Simulation summary

Q: What does MACE-MPA-0 (machine-learned potential) give for ErTiGe (P4/nmm)?
A: The cell volume per atom is 20.3 Å^3/atom.
Experiment gives ErTiGe (P4/nmm) a volume of 20.22 Å³/atom (diffraction).

Q: What does DFT-HSE06 give for a (001)-oriented orthorhombic inverse perovskite OSiSr3 surface (3.5 Å thick layer)?
A: The valence band maximum below the vacuum level is 2.66 eV.

Task: estimate the DFT-HSE06 result for orthorhombic O5V2 (No. 59) (remark: doubtful: it relaxed to a cell whose proportions differ from the given one's by over 8%).
Answer: calculated widest DOS gap near the Fermi level EF 3.729 eV and calculated highest occupied to lowest unoccupied eigenvalue gap 3.729 eV
In experiments on it, the band gap is 2.06 eV (powder, diffuse reflectance).

Q: What does DFT-HSE06 give for a neutral missing indium atom (v_In) (site 3 of 3) in monoclinic ordered InAs0.4Sb0.6 (No. 12) (30 atoms per supercell)?
A: The mean density of states in a window of roughly ±0.4 eV centred on EF is 0.383 states/eV per atom.

Task: estimate the v2-sregTM result for a 2D form of hexagonal GeS (No. 186) (2 layers thick) (remark: doubtful).
Answer: valence band maximum below the vacuum level 6.35 eV
When GeS (orthorhombic (GeS-type, Pnma)) is measured, the ionisation energy is 5.7 eV (photoemission).

Task: estimate the r2SCAN+D3(BJ)-ATM result for mercury-site indium (In_Hg) in monoclinic Cu2GeHgS3Se (No. 8) (1 of 4 replaced) (remark: doubtful).
Answer: total spin moment per cell 0.167 Bohr magnetons and maximum local spin moment 0.022 Bohr magnetons

Task: estimate the DFT-PBEsol result for a (010)-oriented orthorhombic AuScY2 surface (No. 44) (10.2 Å thick layer).
Answer: surface energy γ 1.06 J/m2

Task: estimate the PBEsol+DMFT result for a (100)-oriented tetragonal CoFeMnNi surface (No. 119) (5.2 Å thick layer).
Answer: highest long-lived on-site d-electron moment in the paramagnetic (PM) phase 3.773 Bohr magnetons and largest instantaneous d-electron local moment 3.879 Bohr magnetons

Q: What does DFT (LDA) give for a neutral missing zinc atom (v_Zn) in rhombohedral Ge2O6SnZn (No. 146) (40-atom simulation cell, with respect to the elemental phases) (remark: doubtful: it includes the strain energy of another functional's geometry)?
A: The defect formation energy is 0.98 eV.

Q: What does SevenNet-l3i5 (machine-learned potential) give for monoclinic Cs2PbSn2Te4 (No. 12)?
A: The formation enthalpy is -0.63 eV atom⁻¹.

Q: What does DFT-r2SCAN give for Cl substituting for O (site 1 of 3) in CdGa2O4 (Ama2) (1 in 24)?
A: The lattice parameter along the a axis is 8.490 Å, the unit-cell edge length b is 8.592 Å, the lattice parameter c is 5.332 Å, the doped-site bond distance d_avg, averaged over the 2 nearest neighbours is 2.364 Å and the relative change in volume per atom is 4.614 %.

Q: What does DFT-HSE06 give for the (11-20) surface of RbNiBr3 (P63/mmc) (7.2 Å film) (remark: not the ground state)?
A: The calculated energy gap is 3.52 eV.